First-principles data

We ran BLYP on Li3Ag in Fm-3m and found that its volume is 17 Å³ per atom.
When rock-salt NbC in Fm-3m is calculated with optB88-vdW, the volume is 11 Å³ per atom. When it is measured, the volume is 11.16 Å³/atom (diffraction).